DFT results

[r2SCAN] Ba2N in R-3m (remark: doubtful): energy of formation = -0.62 eV per atom
[HSE06@PBE] CdHgBr4 in C2/m, sheet, 1 layer: electron affinity = 4.47 eV
[r2SCAN] Ni7IrGe2Si6 in Pm: density of states within about 0.4 eV of the Fermi level = 0.275 states/eV per atom
[MACE-MPA-0 (machine-learned potential)] TaW6Mo in P2/m, neutral Ta vacancy, 32-atom cell, from the pure elements: defect formation energy = 3.81 eV
[r2SCAN+D3(BJ)] 24H-CdI2 in P3m1: lattice constant a = 4.258 Å, lattice constant c = 82.87 Å, density = 5.609 g/cm³, mean distance to the nearest neighbour = 3.000 Å, mean spacing of the layers = 6.906 Å [experimental value: a = 4.24, c = 82.02 Å (diffraction); CdI2 (phase not stated): density = 5.64 g/cm³]
[LDA] TaVSr2O6 in P4/mmm: density of states within about 0.4 eV of the Fermi level = 0.260 states/eV per atom, spin polarisation near the Fermi level = 53.32 %, largest spin moment on one atom = 1.517 μB
[PBEsol] Sn6CuAu5 in C2/m: lattice constant a = 13.19 Å, lattice constant b = 4.305 Å, lattice constant c = 9.245 Å, density = 11.14 g/cm³, mean distance to the nearest neighbour = 2.736 Å, β of the conventional cell = 91.64 °
[r2SCAN+D3(BJ)-ATM] InN, (10-10) face, d_slab = 6.1 Å: electron affinity = 4.49 eV [experimental value: InN (P63mc): electron affinity = 5.8 eV (approximate value)]
[AM05] InAuO2 in R-3m, neutral gold on the indium site (Au_In), 28-atom supercell, referenced to the pure elements (remark: doubtful: it includes the strain energy of another functional's geometry): defect formation energy = 4.96 eV
[MACE-MPA-0 (machine-learned potential)] SnPb2S2Se in P3m1: shear modulus (Hill average) = 19.49 GPa, Young's modulus (Hill average) = 51.01 GPa, elastic constant C11 = 72.41 GPa, elastic constant C12 = 28.53 GPa, elastic constant C13 = 35.27 GPa, elastic constant C33 = 58.20 GPa
[PBE] ZnZrHf in I4mm, (110) face, d_slab = 6.8 Å (remark: doubtful: it includes the strain energy of another functional's geometry): surface energy = 1.72 J/m²
[PBE] Al4PAsSb2 in R3m: bulk modulus = 59 GPa
[HSE06@PBE] BiNaSe2 in R3m, (11-20) face, d_slab = 4.9 Å: electron affinity = 3.76 eV
[LDA] Ga2InP3 in Imm2, (100) face, d_slab = 7.9 Å: calculated band gap = 1.23 eV
[LDA] MoWTaTi in Cmm2: volume = 15.6 Å³ per atom
[PBE+D3(BJ)] ordered Cd0.5Zn0.5Cl2 in C2/m, sheet, 2 ML: cleavage energy = 0.21 J/m²
[PBE+D3(BJ)] ReMoSe4 in Cm, sheet, 1-layer-thick film: cleavage energy = 0.59 J/m²
[PBE] TiLa2PbO6 in R-3, bismuth substituting for titanium (Bi_Ti), 1 out of 4: lattice constant a = 6.183 Å, lattice constant c = 14.59 Å, mean distance from the doped site to its 6 nearest neighbours = 2.237 Å, change in volume per atom = 4.603 %
[PBEsol] ordered InSb0.75As0.25 in P-43m, neutral indium monovacancy (V_In), calculated in a cell of 32 atoms: mean outward shift of the defect site's first shell of neighbours = -0.463 Å, largest shift of a host atom = 0.517 Å
[PBEsol] ordered InTe0.5Se0.5 in P4/mmm: volume = 27.0 Å³ per atom
[RPBE] SnGeSi in Ima2, (100) face, 4.1-Å-thick slab passivated with hydrogen: calculated smallest direct gap = 1.897 eV
[r2SCAN] RuLaSi in P4/nmm: density of states within about 0.4 eV of the Fermi level = 0.642 states/eV per atom
[PBE] NiHfGeSi in P21/m, (010) face, d_slab = 7.3 Å (remark: doubtful: it includes the strain energy of another functional's geometry): surface energy = 1.64 J/m²
[PBE] W3In in Fm-3m: volume = 17.2 Å³ per atom